Calculated properties

A neutral Ga vacancy (site 2 of 4) in Ga4N3As (Pmn21) (32-atom cell) was studied in LDA, where its average DOS within approximately ±0.4 eV of the Fermi level equals 0.237 states/eV per atom.
Sc6CuTeSe (P-6) was studied in r²SCAN, where its average DOS within approximately ±0.4 eV of the Fermi level equals 1.007 states/eV per atom, its polycrystalline shear modulus in the Voigt-Reuss-Hill approximation equals 48.22 GPa, its E_Hill equals 119.9 GPa, its alloy formation enthalpy from the P-62m parent compounds Sc6CuTe2 and Sc6CuSe2 equals 4.409 meV atom⁻¹, its Poisson's ratio ν_H in the Hill approximation equals 0.243 and its polycrystalline longitudinal sound velocity equals 5.462 km s⁻¹.
Within TPSS, Cs3RbOBr2 (Immm) (remark: doubtful: it includes the strain energy of another functional's geometry) is found to have an alloy formation enthalpy from the I4/mmm parent compounds Rb4OBr2 and Cs4OBr2 of -9.439 meV atom⁻¹.
Within GGA-PBEsol, Pd5Au4Ag2 (P-1) is found to have a ΔE_f of -0.09 eV/atom.
ZrSe2Br2 (P-1) was studied in PET-MAD-S 1.6+D3(BJ) (machine-learned potential) (remark: without LO-TO splitting), where its maximum zone-center phonon frequency (no LO-TO splitting) equals 317 1/cm.
S substituting for Se in Ag5Se (P-62m) (1 in 6) was studied in HSE, where its average DOS within approximately ±0.4 eV of the Fermi level equals 0.176 states/eV per atom.
A W substitutional on Si in Hf2Si (I4/mcm) (on 1 of 8 sublattice sites) was studied in r²SCAN, where its average DOS within approximately ±0.4 eV of the Fermi level equals 0.614 states/eV per atom.
Within SevenNet-l3i5 (machine-learned potential), Hf4Zr4Ir4Co3Ni (P-43m) (remark: not the ground state) is found to have a ΔE_f of -0.64 eV/atom.
A N substitutional on O (site 2 of 2) in Ba3Fe2O5Te (P4/mmm) (on 1 of 15 sublattice sites) was studied in r²SCAN (remark: not the ground state; doubtful: the cells may differ in a second way, such as a distortion that only some of them made, so their differences needn't come from the stated change), where its average DOS within approximately ±0.4 eV of the Fermi level equals 0.270 states/eV per atom and its spin polarization P close to the Fermi level equals -40.39 %.
Y2CF2(11-20) (P-3m1) (d_slab = 7.3 Å) was studied in HSE03+SOC, where its IP equals 3.25 eV.
A neutral B-on-N antisite in NaSr4B3N6 (Im-3m) (28-atom cell) was studied in GGA-PBEsol (remark: doubtful), where its calculated width of the largest electronic gap close to E_F equals 0.630 eV.
HfZr3NbN5 (Imm2) was studied in r²SCAN, where its calculated electronic band gap equals 0.00 eV.
O substituting for N in CsC2N2I3 (Pmmn) (1 in 8) was studied in r²SCAN, where its a equals 6.819 angstrom, its unit-cell parameter b equals 16.44 angstrom, its unit-cell parameter c equals 4.747 angstrom, its mean separation between the doped site and its nearest neighbour (NN) equals 1.134 angstrom and its relative variation of the volume per atom equals 1.192 %.
Cs2IrFCl5(100) (I4mm) (d_slab = 3.6 Å) was studied in HSE, where its largest atomic spin magnetic moment equals 0.589 Bohr magnetons.
BaAg3In(100) (I4mm) (d_slab = 5.0 Å) was studied in GGA-PBEsol, where its surface energy equals 0.68 J/m².
Within GGA-PBEsol, VMoRu(101) (P4/nmm) (d_slab = 11.5 Å) is found to have a vacuum work function of 4.10 eV.
Within HSE, KSnBr3(100) (Cmcm) (d_slab = 4.3 Å) is found to have a CBM depth below vacuum of 2.35 eV.
Within GGA-PBEsol, Sc5SnTe5 (C2/m) is found to have a ΔE_f of -1.14 eV/atom.
NbNiGe(100) (Pnma) (d_slab = 6.2 Å) was studied in optB86b-vdW, where its average DOS within approximately ±0.2 eV of the Fermi level equals 1.171 states/eV per atom.
Within HSE06+D3, a 2D form of Hf3ZrS8 (R-3m) (2-layer stack) is found to have an IP of 7.01 eV.
Within GGA-PBEsol, MoP2 (Cmc21) is found to have an a of 3.124 angstrom, a unit-cell parameter b of 11.14 angstrom and a unit-cell parameter c of 4.951 angstrom. As measured, it has a = 3.145, b = 11.184, c = 4.984 Å (X-ray powder diffraction, on the paper's own axes).
Nb2NiGe2(001) (C2/m) (d_slab = 8.2 Å) was studied in PET-OMat-S (machine-learned potential), where its surface energy equals 1.70 J/m².
Ta2W5 (C2/m) was studied in r²SCAN, where its calculated electronic band gap equals 0.00 eV.
Within r²SCAN, the (100) surface of VAu3 (P4/nmm) (7.8 Å film) is found to have a surface energy of 1.28 J/m².